PBE run on cubic Ir3Zn (space group Pm-3m) finished: bulk modulus = 268 GPa
r2SCANh run on Mg2SnP2Te (space group P1) finished: calculated minimum direct band gap = 2.13 eV, density ρ = 3.60 g/cc
the learned potential PET-OMATPES, at its own relaxed structure and not DFT's run on cubic Hf6Ni8Ir8Si7 (space group Fm-3m) finished: volume V after geometry optimisation with a machine-learned force field = 13.76 Å³/atom, formation energy ΔE_f with structures relaxed and evaluated by a machine-learned interatomic potential = -0.861 eV atom⁻¹, energy relative to competing phases from a machine-learning potential at its own optimized geometries = 8 meV per atom
r2SCAN+rVV10 run on rhombohedral Ba2BiSbO6 (space group R-3), non-spin-polarized finished: mean atomic volume = 15.6 Å³/atom; vs measured: Ba2BiSbO6 (R-3): volume = 15.66 Å³/atom (diffraction)
PBE run on tetragonal Cs4HfS4 (space group P-421c) finished: calculated E_g = 2.91 eV
r2SCAN+rVV10 run on monoclinic TlBSe3 (space group Cc) finished: shear modulus = 13 GPa, E = 34 GPa
r2SCAN+rVV10 run on rhombohedral AlIrS3 (space group R3c) finished: density ρ = 6.29 g/cc, decomposition energy (negative if stable) = 35 meV per atom, E_coh per atom = 4.97 eV atom⁻¹
r2SCAN+D3 run on ZrBrCl (space group Pnma) finished: magnetization M = 0.00 μB/atom
r2SCAN run on hollandite RbV4O8 finished: density ρ = 4.72 g/cc, decomposition energy (negative if stable) = 20 meV per atom, E_coh per atom = 5.85 eV atom⁻¹, density of states at the Fermi level = 0.46 per eV per atom
r2SCAN run on orthorhombic SrCoIr (space group Imma) finished: magnetization M = 0.00 μB/atom
r2SCAN run on orthorhombic Ge3SiO8 (space group Cmmm) finished: calculated E_g = 3.21 eV
r2SCAN run on rhombohedral TiRuF6 (space group R-3) finished: mean atomic volume = 13.1 Å³/atom
G0W0 with spin-orbit coupling run on monoclinic CdSbS2Br (space group C2/m) finished: calculated E_g = 2.50 eV
r2SCAN run on ScMnGa (space group P-62m) finished: density ρ = 5.26 g/cc, decomposition energy (negative if stable) = -39 meV per atom, E_coh per atom = 3.86 eV atom⁻¹, density of states at the Fermi level = 0.52 per eV per atom
HSE06 run on CsPb (space group P42/nmc) finished: calculated minimum direct band gap = 1.20 eV
PBE run on orthorhombic Fe3CoPt (space group Pnma) finished: mean atomic volume = 12.7 Å³/atom
r2SCAN+U run on tetragonal LiSr2NiO4 (space group I4/mmm) finished: largest local moment = 0.88 μB, magnetic polarization J = 0.00 T, lowest energy among non-FM spin configurations, referenced to FM = -2 meV per magnetic atom
r2SCAN run on tetragonal ThNiB4 (space group P4/mmm) finished: mean atomic volume = 10.6 Å³/atom
r2SCAN run on orthorhombic BaGaF5 (space group P212121) finished: mean atomic volume = 13.9 Å³/atom; vs measured: volume = 14.02 Å³/atom (diffraction)
r2SCAN+U run on tetragonal MoTcF6 (space group P4/mmm) finished: largest local moment = 1.72 μB, magnetic polarization J = 0.00 T
HSEsol run on B1 MgSe finished: calculated E_g = 2.66 eV; vs measured: MgSe (zincblende, F-43m): band gap = 4.0 eV
r2SCAN run on monoclinic TcRh4Ga5 (space group C2/m) finished: magnetization M = 0.00 μB/atom
r2SCAN run on hexagonal ErS2 (space group P-62m) finished: mean atomic volume = 19.7 Å³/atom
r2SCAN0 run on cubic Cs2KYBr6 (space group Fm-3m) finished: mean atomic volume = 40.6 Å³/atom